In4P3As [P3m1], +1.6% uniaxial strain along [0001]
functional: GFN1-xTB (tight binding)
remark: without LO-TO splitting
highest-frequency Γ mode without LO–TO splitting: 339 1/cm

τ-manganese aluminum [No. 123], +1% uniaxial strain along [100]
functional: DFT (r2SCAN)
theoretical energy gap: 0.0 eV

α-Sn [Fd-3m], +2% biaxial strain in the (111) plane
functional: GFN1-xTB (tight binding)
volume: 35 A^3/atom
measured: unstrained Sn (Fd-3m): volume = 34.19 Å³/atom (diffraction)

Na2YAuI5Br [P1]
functional: revM06
theoretical energy gap: 5.3 eV

rhombohedral ordered Mg0.5Hg0.5S [No. 166]
functional: DFT (PBEsol)
hole effective mass (harmonic mean over directions): 0.965 m_0
elastic stiffness constant C11: 54.40 GPa
elastic stiffness constant C12: 27.01 GPa
elastic stiffness constant C13: 33.40 GPa
elastic stiffness constant C33: 197.0 GPa

orthorhombic ordered Sn0.125Ge0.125Si0.75 [No. 25], +4.5% shear strain between [010] and [001]
functional: PBE0
theoretical direct gap Eg,dir: 1.429 eV

orthorhombic Na2 Pt1 S2 [No. 36]
functional: DFT (PBEsol)
remark: without LO-TO splitting
highest-frequency Γ mode without LO–TO splitting: 355 1/cm

rhombohedral ordered Al0.25Sc0.25In0.5N [No. 166]
functional: PET-OMat-S+D3(BJ) (machine-learned potential)
remark: without LO-TO splitting
highest-frequency Γ mode without LO–TO splitting: 643 1/cm

monoclinic ordered CaAl1.5In0.5O4 [No. 6]
functional: MACE-MPA-0 (machine-learned potential)
bulk elastic modulus: 137 GPa

rhombohedral La2 Ni1 Te1 [No. 166], on the lattice of La2PtTe
functional: hybrid DFT (HSE06)
lowest optical phonon frequency at Γ (imaginary shown as negative): 52.12 1/cm

SrAuIn2Ge [I4mm], -0.5% uniaxial strain along [110]
functional: r2SCAN+SOC
near-Fermi-level density of states (DOS, window half-width ≈ 0.2 eV): 0.234 states/eV per atom
E_strain: 0.171 meV/atom
uniaxial stress σ (positive in tension): -0.412 GPa

tetragonal Ag1 Cu5 [No. 123], +0.75% uniaxial strain along [110]
functional: DFT (r2SCAN)
remark: without LO-TO splitting
highest-frequency Γ mode without LO–TO splitting: 246 1/cm